Computed values

1. Ti2CuAl5 (space group #123): DFT (LDA) volume per atom 15 A^3/atom
2. CoCu3 (space group #166): EAM (force field) volume per atom 12 A^3/atom
3. ZrCo4Cu (space group F-43m): DFT-PBEsol volume per atom 12 A^3/atom
4. In2AsBi (space group I-42d): WC volume per atom 33 A^3/atom
5. NbVN2 (space group #25), 2 + 2 superlattice: DFT-PBEsol volume per atom 10 A^3/atom
6. Pb4MgSe2Te3 (space group R3m): MACE-MPA-0 (machine-learned potential) volume per atom 31 A^3/atom
7. ZrMo2N3 (space group #123): DFT-PBEsol volume per atom 11 A^3/atom
8. α-tin (space group #227), +0.5% biaxial strain in the (110) plane: GFN1-xTB (tight binding) volume per atom 35 A^3/atom [expt.: unstrained Sn (Fd-3m): volume 34.19 Å³/atom (diffraction)]
9. PbSi7C8 (space group P-4m2): DFT-r2SCAN volume per atom 11 A^3/atom
10. MgBi4O8 (space group P-1), -2% biaxial strain in the (001) plane: DFT-HSE06 volume per atom 15 A^3/atom
11. Sr3Ca3SiS8 (space group #166): DFT-r2SCAN volume per atom 26 A^3/atom
12. YHOSe (space group P21/m), -4.5% biaxial strain in the (001) plane: DFT-PBEsol volume per atom 15 A^3/atom
13. Cu2SiSe3 (space group #44): optB88-vdW volume per atom 22 A^3/atom
14. CsRb2Au3Sb2 (space group #166): SCAN volume per atom 34 A^3/atom
15. TiPt2Ni (space group #139): DFT-PBEsol volume per atom 14 A^3/atom
16. TaPd2Cu (space group #139): PET-OMat-S (machine-learned potential) volume per atom 15 A^3/atom
17. B4PSb3 (space group #160): DFT (LDA) volume per atom 16 A^3/atom
18. Y4Cu3AgSn2 (space group Cm): SevenNet-0 (machine-learned potential) volume per atom 22 A^3/atom
19. SrBi2O4 (space group #12), -2% uniaxial strain along [001]: r2SCAN+rVV10 volume per atom 18 A^3/atom
20. PtPd2Cd (space group Cmmm): DFT-r2SCAN volume per atom 16 A^3/atom
21. Ta8Au (space group I4/mmm): r2SCAN+D3(BJ)-ATM+SOC volume per atom 18 A^3/atom
22. MnPtBr6 (space group #148): r2SCAN+rVV10 volume per atom 26 A^3/atom
23. Be2CuAlTe4 (space group I-42m), at 3 GPa: r2SCAN+SOC volume per atom 24 A^3/atom
24. MgInAlSe4 (space group I-4), +1% biaxial strain in the (110) plane: DFT-r2SCAN volume per atom 28 A^3/atom
25. ordered Cs2.5Na0.5H2F (space group #65): SevenNet-l3i5 (machine-learned potential) volume per atom 29 A^3/atom
26. Mg2BeHgS4 (space group #160): PET-OMat-S (machine-learned potential) volume per atom 22 A^3/atom
27. ordered Cs0.5Rb0.5HgBi (space group #99): DFT (LDA) volume per atom 33 A^3/atom
28. Ba5Sb2OS (space group #123): DFT-r2SCAN volume per atom 37 A^3/atom
29. MgScIrCu (space group #216): revTPSS volume per atom 16 A^3/atom
30. BaAgInSn2 (space group #44): GAM volume per atom 31 A^3/atom
31. WRu3Si4 (space group #146): DFT-HSE06 volume per atom 13 A^3/atom
32. BeCu2GeTe4 (space group I-4): DFT-PBEsol volume per atom 25 A^3/atom